First-principles data

r2SCAN+rVV10 gives Ca2Bi10O17 (No. 1) a heat of formation of -1.59 eV per atom.
HSE06+D3 gives ilmenite CdTiO3 (R-3) a heat of formation of -2.41 eV per atom. In the lab, it shows a formation enthalpy of -1231 kJ/mol (298 K, Barin's thermochemical tables).
r2SCAN gives Nb4NiSi (No. 124) a heat of formation of -0.40 eV per atom.
r2SCAN predicts that Lu2ZrO5 (No. 12) has a heat of formation of -3.77 eV per atom.
r2SCAN+rVV10 predicts that ZrSnF6 (P2/c) has a heat of formation of -3.48 eV per atom.
r2SCAN predicts that Ca2CuIn3 (No. 8) has a heat of formation of -0.46 eV per atom.
HSE06+D3 gives ordered InAs0.5P0.5 (No. 122) a heat of formation of -0.29 eV per atom.
r2SCAN+rVV10 gives CdAlBiTe (No. 31) a heat of formation of -0.25 eV per atom.
HSE06 predicts that Sr2Cu2ZrSe5 (C2/m) has a heat of formation of -1.46 eV per atom.
r2SCAN+rVV10 predicts that CdZnSeS (No. 160) has a heat of formation of -0.77 eV per atom.
HSE06 gives Y2O2Te (No. 139) a heat of formation of -3.14 eV per atom.
r2SCAN gives SrCrReO6 (P312) a heat of formation of -2.35 eV per atom.